Simulation summary

| Formula | Space group | System | Theory | Remark | Calculated band gap [eV] | observed |
|---|---|---|---|---|---|---|
| Cu$_{2}$CsBr$_{3}$ | Cmcm | - | DFT-PBE | - | 1.45 | optical gap 3.89 eV (powder, photoluminescence excitation peak at room temperature) |
| In$_{2}$SeS | R3m | under biaxial strain of +1.5% in the (0001) plane | HSE06@PBE | - | 0.75 | - |
| CdCl2 | Pbcn | - | DFT-PBEsol | - | 2.49 | CdCl2 (R-3m): band gap 6.4 eV (single crystal, near-normal-incidence reflectance) |
| In$_{5}$P$_{3}$As$_{2}$ | Cm | +1.2% strain applied along the [010] axis | DFT-r2SCAN | - | 0.58 | In5P3As2 (alloy, F-43m): band gap 0.93 eV (film, 4 K, photoluminescence) |
| Na$_{2}$KBN$_{2}$ | I4/mmm | cell parameters taken from KAg$_{2}$BN$_{2}$ | DFT-r2SCAN | - | 2.53 | - |
| Cd4S3Se | Amm2 | - | DFT-HSE06 | - | 1.79 | - |
| MoAl$_{2}$O$_{6}$ | P$\bar{3}$1m | - | vdW-DF-C09 | - | 1.56 | - |
| W$_{4}$SSe$_{7}$ | P3m1 | +1.2% strain applied along the [1$\bar{1}$00] axis | HSE06@PBE | - | 1.13 | - |
| SnMgO$_{2}$ | P4/nmm | cell parameters taken from CdSnO$_{2}$ | rev-vdW-DF2 | - | 1.12 | - |
| In2GaAl2As5 | R3m | - | DFT (LDA) | doubtful: the gap is so narrow that the bands may be crossed or inverted | 0.09 | - |
| GaCdCuO$_{3}$ | P3m1 | under an applied pressure of 12 GPa | r2SCAN+D4 | - | 0.00 | - |
| SnBi$_{2}$PbO$_{6}$ | R3 | - | rSCAN | - | 2.48 | - |